{"compound": "orthorhombic BaPb2S3", "space_group": "Pmmn, no. 59", "method": "r2SCAN+rVV10", "electron density-of-states effective mass [m0]": 0.84, "smallest principal value of the conduction-band effective mass tensor [m0]": 0.38, "largest principal value of the conduction-band effective mass tensor [m0]": 1.58, "interband spacing to the next-higher band at the electron band edge [eV]": 0.07, "DOS effective mass md* for holes [m0]": 0.97, "smallest principal effective mass of holes [m0]": 0.35}
{"compound": "rosiaite-type PbSb2O6", "method": "HSE06", "magnetization M [Bohr magnetons per atom]": 0.00}
{"compound": "monoclinic Y2OS2", "space_group": "P2_1/c, no. 14", "method": "r²SCAN", "high-frequency relative permittivity": 5.74, "min. optical phonon freq. (Γ point) [cm-1]": 84, "maximum zone-center phonon frequency with LO-TO splitting [cm-1]": 516}
{"compound": "tetragonal NaInTe2", "space_group": "I4/mcm, no. 140", "method": "an independent-particle absorption spectrum (r2SCAN+rVV10, shifted to HSE06's gap)", "Δn at 589 nm": 0.393, "n(589 nm)": 3.38, "calculated absorption onset offset E_onset − Eg [eV]": 1.00}
{"compound": "orthorhombic PbSnS2", "space_group": "Pmc2_1, no. 26", "method": "r2SCAN+rVV10", "remark": "without LO-TO splitting", "top zone-centre optical mode [cm-1]": 296}
{"compound": "monoclinic NaCuO2", "space_group": "C2/m, no. 12", "method": "r²SCAN", "density ρ [g/cc]": 4.32, "cohesive energy [eV/atom]": 3.82}
{"compound": "cubic K2LiAlF6", "space_group": "Fm-3m", "method": "r2SCAN+rVV10", "remark": "without LO-TO splitting", "top zone-centre optical mode [cm-1]": 578}
{"compound": "orthorhombic HfTiO4", "space_group": "Cmm2, no. 35", "method": "r²SCAN", "calculated Eg [eV]": 3.07, "expt.": "HfTiO4 (orthorhombic, Pbcn): optical gap = 3.42 eV (film, annealed, indirect allowed transition, XPS Hf:Ti 0.38:0.62, optical absorption)"}
{"compound": "TeO2", "space_group": "Fdd2", "method": "HSE06", "cell volume per atom [A^3/atom]": 16.4, "expt.": "TeO2 (P41212): volume = 14.66 Å³/atom (diffraction)"}
{"compound": "hexagonal ZnTe", "space_group": "P6_422, no. 181", "method": "r²SCAN", "magnetization M [Bohr magnetons per atom]": 0.00}
{"compound": "RbCl", "space_group": "Pm-3m", "method": "r²SCAN", "cell volume per atom [A^3/atom]": 30.4, "expt.": "RbCl (Fm-3m): volume = 35.63 Å³/atom (diffraction)"}
{"compound": "tetragonal ThOsP", "space_group": "I4_1md, no. 109", "method": "r²SCAN", "cell volume per atom [A^3/atom]": 20.1}